1. SnHgAg$_{2}$Te$_{2}$S$_{2}$ [C2, #5]: r2SCAN+rVV10 density 6.29 g cm⁻³, cohesion energy 2.92 eV per atom
2. Na$_{2}$O$_{2}$ [P$\bar{6}$2m, #189]: r2SCAN+rVV10 magnetization M 0.0 μB/atom
3. Cu$_{7}$Ag$_{16}$KP$_{8}$S$_{32}$ [I$\bar{4}$, #82]: r2SCANh calculated band gap E$_{g}$ 2.1 eV
4. 1T-SiTe$_{2}$: optB86b-vdW magnetization M 0.0 μB/atom
5. InPrO$_{3}$ perovskite: DFT-HSE06 (remark: 4f moments left out) magnetization M 0.0 μB/atom
6. L21 SnVCo$_{2}$, (110) facet, nonmagnetic calculation: DFT-r2SCAN E$_{vac}$ − E$_{F}$ 4.6 eV
7. Hf2Nb2Rh [I4/mmm]: DFT-r2SCAN density 11.76 g cm⁻³, energy above the convex hull of competing phases -22 meV/atom, cohesion energy 6.63 eV per atom, electronic density of states at the Fermi level N(E$_{F}$) 0.95 per eV per atom
8. SnZnMgO$_{4}$ [Imma, #74]: a hybrid's calculation of manganese's light (HSE06 ΔSCF on r2SCAN+U's structure, scaled to measurement) E$_{em}$(Mn²⁺) 2.454 eV
9. MoW [Fd$\bar{3}$m, #227], isolated Sn solute atom: DFT-r2SCAN solution energy of Sn relative to its pure element 1.25 eV, heat of solution of tin at its solubility limit 1.25 eV, lattice volume change per dissolved tin atom 3.6 Å³
10. RuNiLiSi [F$\bar{4}$3m, #216], (110) facet: RPBE (remark: on (110), O next to Li and Ni, H to Ru) final-state energy E$_{FS}$ for H$_{2}$O dissociation (adjacent fragments, RPBE) -0.96 eV
11. InCu$_{15}$Ba$_{16}$O$_{24}$ [Cm, #8], nonmagnetic calculation: r2SCANh mean atomic volume 21 Å^3/atom
12. Cu2ZnSiTe2Se2 [C2]: DFT-HSE06 calculated band gap E$_{g}$ 1.4 eV
13. AgK$_{2}$As [Cmcm, #63]: DFT-r2SCAN ΔE for the lowest-energy site swap of two unlike atoms 1.84 eV
14. FeAsTe [P2$_{1}$/c, #14]: r2SCAN+rVV10 bulk elastic modulus 123 GPa
15. Dy$_{2}$SeS [R3m, #160]: DFT-r2SCAN (remark: 4f moments left out) magnetization M 0.0 μB/atom
16. EuAlF5 [Immm]: DFT-r2SCAN bulk elastic modulus 82 GPa
17. In$_{2}$Te$_{2}$S [Imm2, #44], (130) facet: DFT-r2SCAN ionization potential (IP) 6.0 eV
18. GaNiEr$_{3}$S$_{7}$ [P6$_{3}$, #173]: r2SCAN+rVV10 density 6.05 g cm⁻³, energy above the convex hull of competing phases -1 meV/atom
19. TiZr$_{2}$N [Immm, #71], point defect F$_{\mathrm{i}}$: DFT-r2SCAN interstitial fluorine binding energy 3.77 eV, change in cell volume induced by one extra fluorine atom 3.0 Å³, change in total cell magnetisation on addition of one fluorine atom 0.00 μ_B
20. Sc$_{2}$Cu$_{2}$Ba$_{4}$O$_{9}$ [Pmmm, #47], (201) facet: DFT-r2SCAN γ$_{surf}$ 0.9 J m-2
21. Th6Mn23-type Fe$_{23}$Y$_{6}$ [Fm$\bar{3}$m, #225]: DFT-r2SCAN density 6.80 g cm⁻³, energy above the convex hull of competing phases -17 meV/atom, cohesion energy 4.57 eV per atom, electronic density of states at the Fermi level N(E$_{F}$) 0.37 per eV per atom
22. Ba2CdSe3 [Pnma], Cd vacancy: r2SCAN+rVV10, against HSE06's band edges defect donor level below the conduction band edge 2.25 eV, defect acceptor level above the valence band edge 0.92 eV, ionisation energy of the defect's deepest level with respect to the closer band edge 0.92 eV
23. Ti$_{6}$BaO$_{13}$ [P$\bar{1}$, #2]: DFT-r2SCAN formation energy per atom -3.4 eV per atom
24. ZnMn$_{3}$N antiperovskite, (100) facet: DFT-r2SCAN γ$_{surf}$ 1.4 J m-2
25. post-perovskite MgGeO3 [Cmcm], interstitial F: the study of a defect (r2SCAN, against HSE06's band edges) defect formation enthalpy at mid-gap E$_{F}$ under the growth conditions most favourable to the defect 4.09 eV, ΔE$_{f}$ of the interstitial (E$_{F}$ at mid-gap, μ of the pure element) 0.92 eV
26. ZnRh$_{3}$Sm$_{2}$ [R$\bar{3}$m, #166]: DFT-r2SCAN mean atomic volume 18 Å^3/atom
27. BaSn3 [P63/mmc], (10-11) surface: DFT-r2SCAN E$_{vac}$ − E$_{F}$ 3.7 eV
28. FeNi9Ga2 [P4/mmm], (001) surface: DFT-r2SCAN γ$_{surf}$ 2.1 J m-2
29. BiRbO$_{2}$ [C2/c, #15], (010) facet: band alignment (HSE06, as a correction to r2SCAN+rVV10) HSE06 driving force for photocatalytic H₂ evolution at pH 7 2.84 eV, HSE06 driving force for water oxidation at pH 7 -1.11 eV, lower of the HER and OER driving forces at pH 7 for the most stable facet (HSE06) -1.11 eV
30. Cd$_{3}$Zr$_{3}$N [Fd$\bar{3}$m, #227], (211) facet: r2SCAN+rVV10 γ$_{surf}$ 1.8 J m-2
31. Co$_{2}$ZrSi$_{2}$ [I4/mmm, #139], (105) facet, nonmagnetic calculation: DFT-PBEsol E$_{vac}$ − E$_{F}$ 4.2 eV
32. NiMo$_{2}$P [P2$_{1}$/m, #11], (11$\bar{2}$) facet, nonmagnetic calculation: DFT-r2SCAN E$_{vac}$ − E$_{F}$ 4.7 eV